Benchmark for C5HF4N (Pnma)

Volume: expt.: 11.86 Å³/atom (100 K, diffraction) | calculated: r2SCAN+rVV10 11.07 Å³/atom